DFT results

Crystal, Space group, System, observed, Method, Result
orthorhombic Re5FeSn2, "Amm2, orthorhombic", at a pressure of 15 GPa, -, DFT-PBEsol, unit cell dimension a 4.438 Å; b 5.265 Å; cell parameter along the c axis 10.07 Å; mass density 17.28 g/cm3; average nearest-neighbor distance 2.561 Å; average of the 12 shortest interatomic distances from the Re site 2.755 Å
orthorhombic ordered In0.5Al0.5N, "Pmn21, orthorhombic", at a pressure of 6 GPa, -, MACE-MPA-0 (machine-learned potential), volume 13 Å3/atom
ScAlN2, P4/mmm, +3% shear strain between [100] and [001], -, DFT-PBEsol, hole effective mass (harmonic mean over directions) 0.313 m₀; E_strain 5.630 meV per atom; tangential stress 6.066 GPa
L12-ordered Fe3Pt, -, -, volume = 12.97 Å³/atom (diffraction), DFT-PBE, volume 13 Å3/atom